DFT results

With DFT (r2SCAN), we obtain for SrCa5O6 [C2/m] (-1.5% biaxial strain in the (001) plane) a lowest optical phonon at the zone centre (negative if imaginary) of 158.5 cm⁻¹, a mean electronic relative permittivity of 3.539 and a long-wavelength refractive index (mean over directions) of 1.881. Calculations on rhombohedral ZnGaScO4 [R3m, #160] (at the lattice parameters of InGaZnO4) with DSH yield a calculated smallest direct gap of 5.378 eV. Calculations on tetragonal Zr2La2O5Te2 [I4/mmm, #139] (under 3 GPa pressure) with hybrid DFT (HSE06) yield a volume of 19.7 Å³ per atom. Calculations on tetragonal ZnFe6Ge [P4/mmm, #123] with DFT (PBEsol) yield a lowest optical phonon at the zone centre (negative if imaginary) of 157.1 cm⁻¹. Calculations on tetragonal MnRbSe2 [I-4m2, #119] with DFT (LDA) yield a volume of 25.9 Å³ per atom. Calculations on tetragonal SnCd2SiP4 [I-4, #82] (-1.2% (110) biaxial strain) with mBEEF yield a calculated smallest direct gap of 1.761 eV. With HISS, we obtain for rhombohedral Ga2NAs [R3m, #160] a density of states within about 0.2 eV of the Fermi level of 0.074 states/eV per atom. With DFT (r2SCAN), we obtain for Tl2CdZnF6 [P4/mmm] (at 4 GPa) a calculated band gap of 4.16 eV. Experimentally, unstrained NbS2 (3-layer polytype, R3m) has a highest zone-centre phonon of 450 cm⁻¹ (Raman spectroscopy). Calculations on 3R-NbS2 [R3m] (+1% biaxial strain in the (0001) plane) with HSE06+D3(BJ) (remark: without LO-TO splitting) yield a top optical phonon of 410 cm⁻¹. Calculations on RbK3O2 [P-4m2] with B1WC yield a calculated smallest direct gap of 2.980 eV. Calculations on rhombohedral InZr2N [R-3m, #166] with DFT (PBEsol) (remark: without LO-TO splitting) yield a top optical phonon of 528 cm⁻¹. Calculations on monoclinic Mg5PbSe6 [C2/m, #12] with hybrid DFT (HSE06) yield a calculated band gap of 2.30 eV. Calculations on tetragonal GaPt3Ti2 [P4/mmm, #123] with rVV10 (remark: doubtful) yield a density of states within about 0.2 eV of the Fermi level of 1.046 states/eV per atom. In the lab, GeTe (R3m) shows a formation enthalpy of -49.6 kJ/mol, or -0.257 eV per atom (at 298 K). With SG4, we obtain for rocksalt GeTe an energy of formation of -0.11 eV per atom. With BEEF-vdW, we obtain for hexagonal CrN2 [P-6m2, #187] an energy of formation of -0.21 eV per atom. Calculations on tetragonal NbAlO4 [I4_1md, #109] with SOGGA yield a volume of 10.2 Å³ per atom. Calculations on Zn2Pb2Bi3As [C2] with DFT (r2SCAN) yield a density of 7.739 g/cm³, a mean distance to the nearest neighbour of 2.631 Å, a lattice constant a of 14.42 Å, a lattice constant b of 6.446 Å, a lattice constant c of 6.388 Å and a β of the conventional cell of 115.7 °. With hybrid DFT (HSE06), we obtain for rhombohedral Ga2BaAs2O7 [R32, #155] a volume of 17.4 Å³ per atom. Calculations on monoclinic SnHfS2Se2 [Cm, #8] with HSE06+D3(BJ) (remark: without LO-TO splitting) yield a top optical phonon of 330 cm⁻¹. Calculations on CaYAgGa [F-43m] with DFT (LDA) yield a density of states within about 0.2 eV of the Fermi level of 0.592 states/eV per atom and a mean Fermi velocity of 4.900 10⁵ m/s. Calculations on trigonal BGa3Al4N8 [P3m1, #156] with DFT (r2SCAN) yield a hole mass (harmonic mean over directions) of 0.724 m_e. Calculations on rhombohedral AgBa2P [R-3m, #166] with DFT (r2SCAN) yield a lattice constant a of 4.711 Å, a lattice constant c of 24.13 Å, a density of 4.443 g/cm³ and a mean distance to the nearest neighbour of 3.294 Å. Calculations on Ni4SnSiO8 [F-43m] (at 8 GPa) with PBEsol+DMFT yield a largest lasting moment of a d shell in the paramagnet of 1.868 μB and a largest instantaneous moment of a d shell of 1.903 μB. As measured, MnCu2GeS4 (Pmn21) has a band gap of 1.9 eV. With HISS, we obtain for kesterite MnCu2GeS4 a calculated band gap of 2.82 eV.